{"compound": "Ca2O4Si", "space_group": "P2_1/c, monoclinic", "method": "PBE0", "calculated band-gap energy [eV]": 7.30}
{"compound": "ordered Pb3HgS1.5Se2.5", "space_group": "Pm, monoclinic", "method": "HSE06@PBE", "calculated band-gap energy [eV]": 1.43}
{"compound": "SiO2", "space_group": "P6222", "system": "-1.2% uniaxial strain along [1-100]", "method": "PW91", "calculated band-gap energy [eV]": 5.88, "experimental value": "unstrained SiO2 (amorphous): band gap 8.9 eV (approximate)"}
{"compound": "ordered Hf0.5Ti0.5N", "space_group": "C2/m, monoclinic", "system": "+3% (100) biaxial strain", "method": "PBEsol", "calculated band-gap energy [eV]": 0.00}
{"compound": "ordered ZnS0.5Se0.5", "space_group": "P3m1, trigonal", "system": "+2% (11-20) biaxial strain", "method": "r2SCAN", "calculated band-gap energy [eV]": 1.75}
{"compound": "GaInAl2N4", "space_group": "P4/mmm", "system": "at 8 GPa", "method": "HSE06@PBE", "calculated band-gap energy [eV]": 2.61}
{"compound": "GaHgSSe", "space_group": "P-6m2, hexagonal", "system": "using the InGaSSe cell parameters", "method": "HSE06", "calculated band-gap energy [eV]": 0.66}
{"compound": "Nb2O5", "space_group": "P2_1/m, monoclinic", "system": "[100] axis strained uniaxially by -1.2%", "method": "optB88-vdW", "calculated band-gap energy [eV]": 2.66, "experimental value": "unstrained Nb2O5 (orthorhombic, Pbam): band gap 3.5 eV"}
{"compound": "Al2Mo", "space_group": "Fm-3m, cubic", "system": "using the Al2Cu cell parameters", "method": "PBE", "calculated band-gap energy [eV]": 0.00, "experimental value": "unstrained Al2Mo (phase not stated): band gap 0 eV (metallic, no gap)"}
{"compound": "Li2NbO6Sb", "space_group": "R3, rhombohedral", "system": "R3 ordering, 54% unlike pairs", "method": "LDA", "calculated band-gap energy [eV]": 3.17}
{"compound": "zinc-blende CuI", "method": "PBE+D3", "calculated band-gap energy [eV]": 1.56, "experimental value": "band gap 3.0 eV"}
{"compound": "zinc-blende Si0.5Ge0.5", "method": "HSE06", "calculated band-gap energy [eV]": 1.18, "experimental value": "Si0.5Ge0.5 (alloy, amorphous): optical gap 1.43 eV (film, hydrogenated a-Si,Ge:H, about 50 at.% Ge, magnetron sputtered, Tauc plot)"}
{"compound": "beta-Ge2Mo", "system": "under 3 GPa pressure", "method": "PW91", "calculated band-gap energy [eV]": 0.00, "experimental value": "Ge2Mo (phase not stated) at ambient pressure: band gap 0 eV (metallic, no gap)"}
{"compound": "ordered W0.5Mo0.5S2", "space_group": "P-6m2, hexagonal", "system": "+1.5% (0001) biaxial strain", "method": "GW (G0W0 from LDA)", "calculated band-gap energy [eV]": 1.15, "experimental value": "unstrained W0.5Mo0.5S2 (alloy, P63/mmc): band gap 1.4 eV (photoluminescence at ambient conditions)"}
{"compound": "ordered Sn0.25Si0.75O2", "space_group": "P3m1, trigonal", "method": "revTPSS", "calculated band-gap energy [eV]": 3.58}
{"compound": "ordered In0.5Ga0.25Al0.25N", "space_group": "P2_1, monoclinic", "system": "sheared by +3% between the [100] and [010] axes", "method": "r2SCAN", "calculated band-gap energy [eV]": 1.17}
{"compound": "As2Mg3P2Sb2", "space_group": "Cmm2, orthorhombic", "method": "PBEsol", "calculated band-gap energy [eV]": 0.00}
{"compound": "ordered Sn0.25Ge0.5Si0.25O2", "space_group": "P2/m, monoclinic", "system": "+1% (001) biaxial strain", "method": "r2SCAN", "calculated band-gap energy [eV]": 2.34}
{"compound": "AlB5N6", "space_group": "R32, rhombohedral", "system": "uniaxial ε_[11-20] = +1.6%, ε⊥ = 0", "method": "PBE+D3(BJ)", "calculated band-gap energy [eV]": 3.71}
{"compound": "RuSe2", "space_group": "P-3m1", "method": "HSE06", "calculated band-gap energy [eV]": 0.00, "experimental value": "RuSe2 (Pa-3): band gap 0.9 eV"}
{"compound": "CHf", "space_group": "Fm-3m, cubic", "system": "using the HfN cell parameters", "method": "r2SCAN", "calculated band-gap energy [eV]": 0.00}
{"compound": "CuAl2-type CrSb2", "system": "FM ordering", "method": "rSCAN", "calculated band-gap energy [eV]": 0.00, "experimental value": "CrSb2 (Pnnm): band gap 0.14 eV (200 to 260 K, thermal gap, resistivity versus temperature)"}
{"compound": "NbWMo2S8", "space_group": "Pmm2", "system": "+2.4% uniaxial strain along [100], other dimensions held", "method": "rev-vdW-DF2", "calculated band-gap energy [eV]": 0.00}
{"compound": "Ga5N6Y", "space_group": "Cm, monoclinic", "method": "PBE0@PBE", "calculated band-gap energy [eV]": 3.48}
{"compound": "GeLi8O8Pb", "space_group": "Amm2, orthorhombic", "method": "PBEsol0", "calculated band-gap energy [eV]": 4.15}
{"compound": "AsIMg2", "space_group": "R3m, rhombohedral", "method": "HSE06", "calculated band-gap energy [eV]": 1.52}
{"compound": "CoCu2Se4Sn", "space_group": "C2, monoclinic", "system": "+1% (001) biaxial strain", "method": "PBE", "calculated band-gap energy [eV]": 0.00}
{"compound": "Si2CGe", "space_group": "Cm", "system": "+1% biaxial strain in the (001) plane", "method": "GFN1-xTB (tight binding)", "remark": "doubtful: the gap is so narrow that the bands may be crossed or inverted", "calculated band-gap energy [eV]": 0.14}
{"compound": "hexagonal SZn", "method": "PBE0@PBE", "calculated band-gap energy [eV]": 4.21, "experimental value": "band gap 3.91 eV (2H, 2 K, gap at Gamma)"}
{"compound": "ordered Cd0.5Zn0.5O", "space_group": "Cm, monoclinic", "system": "sheared by +3.38% between the [010] and [100] axes", "method": "r2SCAN", "calculated band-gap energy [eV]": 0.43}
{"compound": "AlN", "space_group": "P6_3/mmc, hexagonal", "system": "under 1.5 GPa pressure", "method": "r2SCAN+rVV10", "calculated band-gap energy [eV]": 2.34, "experimental value": "AlN (2H, P63mc) at ambient pressure: band gap 6.2 eV (direct)"}
{"compound": "Au2AgSn", "space_group": "P-6m2", "system": "+1.6% biaxial strain in the (0001) plane", "method": "r2SCAN", "calculated band-gap energy [eV]": 0.00}